Computed values

Ta (space group Im-3m), +0.5% (001) biaxial strain by DFT (r2SCAN) → phonon-limited resistivity at 300 K 14.6 μΩ cm; vs observed: unstrained Ta (body-centered cubic, Im-3m): resistivity 13.5 μΩ cm (293 K)
rutile IrO2, +1.6% (001) biaxial strain by DFT (PBEsol) → phonon-limited resistivity at 300 K 8.9 μΩ cm; vs observed: unstrained IrO2 (rutile, P42/mnm): resistivity 35 μΩ cm (bulk)
blue gold (AuIn2), ε = +1% along [001], all other strain components zero by DFT (PBEsol) → phonon-limited resistivity at 300 K 8.0 μΩ cm; vs observed: unstrained AuIn2 (Fm-3m): resistivity 6.3 μΩ cm (273 K)
C54-TiSi2, -2% (001) biaxial strain by DFT (PBEsol) → phonon-limited resistivity at 300 K 9.7 μΩ cm; vs observed: unstrained TiSi2 (Fddd): resistivity 17 μΩ cm
rock-salt ScAs, -1.2% (001) biaxial strain by DFT (r2SCAN) → phonon-limited resistivity at 300 K 15.9 μΩ cm; vs observed: unstrained ScAs (Fm-3m): resistivity 219 μΩ cm (powder, 300 K, four-lead)
Li3Cu (space group Pm-3m) by DFT (r2SCAN) → phonon-limited resistivity at 300 K 14.8 μΩ cm
Mo2AsN (space group P-6m2) by DFT (PBEsol) → phonon-limited resistivity at 300 K 28.1 μΩ cm
ZrMoN (space group P3m1) by DFT (PBEsol) → phonon-limited resistivity at 300 K 19.1 μΩ cm